DFT results

Ca2HN (space group R-3m, No. 166) was studied in PBEsol, where its average volume per atom equals 15.6 Å^3/atom. Measurements on Ca2HN (Fd-3m) find a volume of 16.28 Å³/atom (293 K, diffraction).
BaMnP2O7 (space group P-1) was studied in HSE06, where its computed largest spacing between adjacent energy levels near the Fermi level equals 5.154 eV, its computed energy gap between occupied and unoccupied states equals 5.154 eV and its highest spin moment of any atom equals 4.394 μ_B.
A neutral Se interstitial in BiSb5Se3Te6 (space group P3m1) (45-atom cell) was studied in r²SCAN+D3(BJ), where its displacement d_max of the most displaced host atom equals 0.808 Å.
The (010) surface of Zr2IrP (space group P21/m) (7.6 Å film) was studied in LDA (remark: doubtful: it includes the strain energy of another functional's geometry), where its E_surf equals 2.27 J/m2.
C40 NbSi2 (space group P6422) was studied in r2SCAN, where its cell length a equals 4.796 Å, its unit-cell parameter c equals 6.578 Å, its density equals 5.668 g cm⁻³, its mean nearest-neighbour distance equals 2.576 Å and its minimum interatomic distance equals 2.557 Å. In the lab, it shows a = 4.795, c = 6.589 Å (CrSi2 type) and a density of 5.65 g/cm³ (CrSi2 type, from lattice parameters).
Within r²SCAN+rVV10, MgRhZr (space group Pnma, No. 62) is found to have a computed energy gap of 0.00 eV.
a (010)-oriented As2SSc3 surface (space group Immm, No. 71) (d_slab = 8.0 Å) was studied in MS-PBEl, where its density of electronic states g(E) within roughly 0.2 eV on either side of the Fermi level equals 0.289 states/eV per atom.
Within PET-OMat-S (machine-learned potential), the (100) surface of Ni7In3 (space group C2/m) (13.0 Å film) is found to have an E_surf of 1.26 J/m2.